B2 rhodium aluminide / r2SCAN+rVV10 / density of states within about 0.2 eV of the Fermi energy: 0.232 states/eV per atom / Fermi-surface average of v_F: 5.684 10⁵ m/s / G_H: 108.9 GPa / polycrystalline Young's modulus (Hill): 280.2 GPa / elastic stiffness constant C11: 336.7 GPa / elastic stiffness constant C12: 160.7 GPa
NiAs-type IrSn / r2SCAN / density of states within about 0.2 eV of the Fermi energy: 0.376 states/eV per atom / Fermi-surface average of v_F: 7.919 10⁵ m/s
InBr3, sheet / PBEsol / lowest zone-centre optic mode frequency (negative when imaginary): 48.30 1/cm
NiRu₃Si₈ [Pm3̄m, cubic] / PET-OMat-S (machine-learned potential) (remark: without LO-TO splitting) / highest phonon wavenumber at q = 0 (without LO–TO splitting): 364 1/cm
gallium phosphate (GaPO₄) [I4̄, tetragonal], uniaxial [110] strain of +2.4% / LDA / elastic strain energy: 0.657 meV per atom / uniaxial stress (+ tensile, − compressive): 0.659 GPa
B₄Fe₃Mn [Pm, monoclinic] / PBEsol / a: 4.004 angstrom / b: 2.952 angstrom / c: 5.348 angstrom / crystallographic density D_x: 6.980 g/cm^3 / average nearest-neighbour interatomic distance: 1.961 angstrom / β angle of the conventional unit cell: 90.05 deg
full-Heusler AlCo₂Fe / EAM (force field) / polycrystalline longitudinal elastic wave velocity v_l: 6.163 km/s / polycrystalline shear wave velocity: 3.087 km/s / Debye temperature Θ_D from the average sound velocity: 448.4 K
In2AlSb3 [P3m1], +2% uniaxial strain along [11-20], other dimensions held / PBE / elastic strain energy: 2.818 meV per atom / uniaxial stress (+ tensile, − compressive): 1.332 GPa
GeSi₇ [R3m, rhombohedral], in the SnSi₇ lattice / PBEsol / calculated minimum vertical band gap: 1.092 eV
S₄SnTi [Imma, orthorhombic], under uniaxial strain of +2% in the [100] direction, other dimensions fixed / PBE / average nearest-neighbour interatomic distance: 2.490 angstrom / d_min(Ti–first shell): 2.456 angstrom / longest Ti–neighbour distance in the first coordination sphere: 2.496 angstrom
CdSSeZn [P3m1, trigonal] / HSE06@PBE / calculated minimum vertical band gap: 1.546 eV [experiment: Cd0.5Zn0.5S0.5Se0.5 (wurtzite, P63mc): band gap = 2.43 eV (film, 300 K, optical transmission)]
Cs2RbCoF6 [P-1] / PBE+U / net spin moment: 0.40 μB per atom
In₈SSeTe₆ [Cmm2, orthorhombic], under 1 GPa / PBE / volume: 31.0 Å³/atom
demicheleite-(Cl) (bismuth sulfochloride) / optB88-vdW / volume: 26.8 Å³/atom [experiment: volume = 25.33 Å³/atom (diffraction)]
Ge₂Si₂Ti₃V [Pmmm, orthorhombic], under 12 GPa / PBE / density of states within about 0.2 eV of the Fermi energy: 0.624 states/eV per atom
Lu₂O₆ScY [R3, rhombohedral], -0.5% (112̄0) biaxial strain / r2SCAN (remark: doubtful) / orientationally averaged effective hole mass (harmonic average): 1.254 m_0
MgScAlO4 [R3m], +1.5% biaxial strain in the (0001) plane / PBE0 / calculated E_gap: 6.45 eV
NNbSiV [R3m, rhombohedral] / WC (remark: doubtful: it includes the strain energy of another functional's geometry) / formation energy from the elements: -0.86 eV/atom
FeHfSi₂ [Immm, orthorhombic] / PBE / a: 5.143 angstrom / b: 7.702 angstrom / c: 16.95 angstrom
MgO₃Zn₂ [Cmc2₁, orthorhombic], uniaxial [010] strain of -1% / rigid-ion Morse (force field) / volume: 11.8 Å³/atom
ZrPdS4 [P2/m], +1.2% biaxial strain in the (100) plane / r2SCAN+rVV10 / lowest zone-centre optic mode frequency (negative when imaginary): -71.38 1/cm
CdK₂O₆Se₂ [R3̄m, rhombohedral] / mBJ / calculated E_gap: 5.35 eV [experiment: band gap = 4.77 eV (powder, UV-vis diffuse reflectance)]
boron nitride (BN), two-dimensional crystal / HSE06@PBE / calculated minimum vertical band gap: 6.173 eV
Al₂GaIn₃N₆ [Cm, monoclinic] / MACE-MPA-0 (machine-learned potential) / G_H: 68.53 GPa / polycrystalline Young's modulus (Hill): 175.6 GPa / polycrystalline Poisson's ratio ν (Hill average): 0.281 / Vickers hardness (empirical model): 10.35 GPa / polycrystalline longitudinal elastic wave velocity v_l: 6.266 km/s / polycrystalline shear wave velocity: 3.457 km/s